DFT results

crystal	case	theory	lattice constant a [Å]	lattice constant c [Å]	density [g/cm³]	mean distance to the nearest neighbour [Å]	shortest distance from Ba to its first shell of neighbours [Å]	longest distance from Ba to its first shell of neighbours [Å]	experiment
ThCr2Si2-type BaRu₂As₂	-0.75% biaxial strain in the (001) plane	DFT-PBE	4.163	12.45	7.529	2.642	3.479	4.372	unstrained BaRu2As2 (ThCr2Si2-type tetragonal, I4/mmm): a = 4.152, c = 12.25 Å (300 K, powder XRD)